DFT results

[GGA-PBE] Al2PSb (space group No. 115): volume = 25 Å³ per atom
[rigid-ion Morse (force field)] calcium zirconium oxide (space group No. 156), +1% biaxial strain parallel to (0001): volume = 13 Å³ per atom; vs experiment: unstrained CaZrO3 (Pm-3m): volume = 12.99 Å³/atom (diffraction)
[GGA-PBE] inverse spinel cadmium orthostannate (space group No. 74): volume = 14 Å³ per atom; vs experiment: Cd2SnO4 (Pbam): volume = 12.51 Å³/atom (diffraction)
[r²SCAN] Sn4GeSi3 (space group No. 25), +2.4% biaxial strain parallel to (010): volume = 28 Å³ per atom
[WC] wurtzite ZnTe (space group P63mc): volume = 28 Å³ per atom; vs experiment: volume = 27.59 Å³/atom (diffraction)
[GGA-PBEsol] HfSnS4 (space group P-4m2): volume = 21 Å³ per atom
[GGA-PBEsol] alpha-germanium monotelluride (space group No. 160), at 4 GPa: volume = 25 Å³ per atom; vs experiment: GeTe (Fm-3m) at ambient pressure: volume = 26.81 Å³/atom (diffraction)
[GGA-PBEsol] Al3In4ScN8 (space group No. 6): volume = 13 Å³ per atom
[GGA-PBE] MoTiCN (space group No. 156), under uniaxial strain of -0.5% in the [1-100] direction: volume = 10 Å³ per atom
[SCAN] Li6CSe (space group No. 187): volume = 13 Å³ per atom
[r²SCAN] SnGe2Si3N8 (space group No. 6), +2.4% biaxial strain parallel to (010): volume = 12 Å³ per atom
[LDA] SnGeO2 (space group No. 129), +3% biaxial strain parallel to (001): volume = 16 Å³ per atom
[PET-OMAD-S (machine-learned potential)] Sn7Si5 (space group No. 156), at 1.5 GPa: volume = 27 Å³ per atom
[GGA-PBE] BiSnCuIn (space group No. 156): volume = 26 Å³ per atom
[GGA-PBEsol] tungstic oxide (space group No. 113), under uniaxial strain of +1% in the [110] direction: volume = 14 Å³ per atom; vs experiment: unstrained WO3 (P21/c): volume = 13.22 Å³/atom (diffraction)
[r²SCAN] alpha-caesium lead iodide (space group No. 221): volume = 51 Å³ per atom; vs experiment: CsPbI3 (Pnma): volume = 44.51 Å³/atom (295 K, diffraction)